Q: What does SCAN give for a 2D sheet of aurous chloride (AuCl)?
A: The computed minimum direct band gap is 2.541 eV.

Task: estimate the HSE06@PBE result for a sheet of HfSeS.
Answer: computed minimum direct band gap 2.574 eV

Q: What does HSE06@PBE give for SnSiO$_{4}$ [Cmmm, No. 65] ((001) plane strained biaxially by +3%, remaining dimensions unchanged)?
A: The computed minimum direct band gap is 3.316 eV.

Q: What does HSE06@PBE give for CdSn$_{5}$O$_{6}$ [P4mm, No. 99] (fixed MgSn$_{5}$O$_{6}$ cell)?
A: The computed minimum direct band gap is 1.594 eV.

In the lab, B (amorphous) shows a smallest direct gap of 1.38 eV (film, from spectral dependence of imaginary permittivity, optical constants).
Task: estimate the GW (G0W0@PBE) result for α-rhombohedral elemental boron (uniaxial [1-100] strain of +3%).
Answer: computed minimum direct band gap 2.538 eV

Task: estimate the HSE06@PBE result for GeZrO$_{3}$ [P4mm, No. 99].
Answer: computed minimum direct band gap 3.577 eV

Q: What does LDA give for Si3GeC2 [Cc] (-1.2% biaxial strain in the (001) plane) (remark: doubtful: the gap is so narrow that the bands may be crossed or inverted)?
A: The computed minimum direct band gap is 0.133 eV.

Q: What does LDA give for CdSnO$_{2}$ [P4/nmm, No. 129]?
A: The computed minimum direct band gap is 1.122 eV.

When unstrained BaZr0.5Sn0.5O3 (alloy, Pm-3m) is measured, the band gap is 4.2 eV (UV-vis diffuse reflectance at room temperature).
Q: What does PBEsol give for Ba$_{2}$ZrSnO$_{6}$ [P4/mmm, No. 123] ((100) plane strained biaxially by +3%, remaining dimensions unchanged)?
A: The computed minimum direct band gap is 1.897 eV.

Q: What does PBEsol give for InAlS3 [P63/mmc]?
A: The computed minimum direct band gap is 1.013 eV.

Q: What does HSE06@PBE give for antifluorite disodium selenide (uniaxial [001] strain of +2%)?
A: The computed minimum direct band gap is 2.804 eV.

Q: What does HSE06@PBE give for HfSiC$_{2}$ [R3m, No. 160] (shear strain of +1.12% between the [11-20] and [1-100] directions)?
A: The computed minimum direct band gap is 2.131 eV.

As measured, unstrained In2S3 (β, I41/amd) has a smallest direct gap of 2.03 eV (300 K, optical).
Q: What does GW (G0W0@LDA) give for γ-diindium trisulfide [P-3m1, No. 164] (+2% equibiaxial strain in (0001))?
A: The computed minimum direct band gap is 1.708 eV.

Q: What does HSEsol give for In$_{3}$V$_{3}$N$_{8}$ [P-6, No. 174]?
A: The computed minimum direct band gap is 1.648 eV.

Q: What does LDA give for CaCdF$_{4}$ [P4/mmm, No. 123] (+1.6% equibiaxial strain in (100))?
A: The computed minimum direct band gap is 4.129 eV.

Task: estimate the r2SCAN result for Mg$_{2}$SbI [P-6m2, No. 187] (at 0.5 GPa).
Answer: computed minimum direct band gap 0.895 eV

Experiment gives MnPSe3 (R-3) a band gap of 2.29 eV (295 K, optical transmission) and an ordered moment of 4.74 μB (for Mn, 4.2 K, neutron powder diffraction).
Task: estimate the HSE06 result for manganese selenophosphate (MnPSe$_{3}$) [R-3, No. 148].
Answer: computed minimum direct band gap 2.200 eV and largest single-site spin moment (m$_{max}$) 4.452 μB

Q: What does HSE06 give for Tl$_{2}$AuInCl$_{6}$ [P-3m1, No. 164]?
A: The computed minimum direct band gap is 3.528 eV.

Task: estimate the HSE06@PBE result for Al$_{4}$MgZnO$_{8}$ [F-43m, No. 216] (-2% equibiaxial strain in (111)).
Answer: computed minimum direct band gap 6.309 eV

Q: What does GLLB-SC give for MgBrI [P3m1, No. 156] (uniaxial [11-20] strain of -0.8%)?
A: The computed minimum direct band gap is 5.620 eV.

Task: estimate the RPBE+D3 result for NaSbCl2I2 [P3m1] (at a pressure of 3 GPa).
Answer: computed minimum direct band gap 1.601 eV

Task: estimate the HSE06@PBE result for SnSi$_{7}$ [Pm, No. 6] (-1.5% equibiaxial strain in (001)).
Answer: computed minimum direct band gap 0.796 eV

Experiment gives SnO2 (P42/mnm) a band gap of 3.6 eV (300 K, optical).
Q: What does PBE+D3(BJ) give for rutile tin(IV) oxide [P4$_{2}$/mnm, No. 136]?
A: The computed minimum direct band gap is 1.013 eV.

Task: estimate the PBE0@PBE result for InGaPAs [R3m, No. 160] (-0.75% equibiaxial strain in (0001)).
Answer: computed minimum direct band gap 1.488 eV

Q: What does HSE06 give for GaAlN$_{2}$ [Pmn2$_{1}$, No. 31]?
A: The computed minimum direct band gap is 4.211 eV.

Task: estimate the PW91 result for Hf$_{3}$ZrO$_{8}$ [P-42m, No. 111].
Answer: computed minimum direct band gap 4.509 eV

Task: estimate the HSE06 result for GeTiO$_{3}$ [Amm2, No. 38].
Answer: computed minimum direct band gap 3.513 eV

Task: estimate the HSE06@PBE result for Na$_{2}$NbNO$_{6}$ [R32, No. 155].
Answer: computed minimum direct band gap 4.002 eV

Task: estimate the PBEsol result for lanthanum yttriate (LaYO$_{3}$) [P-3m1, No. 164] (+1.5% equibiaxial strain in (0001)).
Answer: computed minimum direct band gap 3.814 eV

As measured, Al0.5In0.5N (alloy, wurtzite, P63mc) has an optical gap of 2.56 eV (film, sputtered on sapphire, degenerate n-type 10^20-10^21 cm-3, Burstein-Moss shifted).
Task: estimate the GW (G0W0@PBE) result for AlInN2 [R-3m].
Answer: computed minimum direct band gap 3.200 eV

Q: What does HSE06 give for 4H-GeC [P63mc] (+1% biaxial strain in the (0001) plane)?
A: The computed minimum direct band gap is 4.077 eV.

Q: What does SCAN give for SnGeO$_{2}$ [P2$_{1}$/m, No. 11]?
A: The computed minimum direct band gap is 2.131 eV.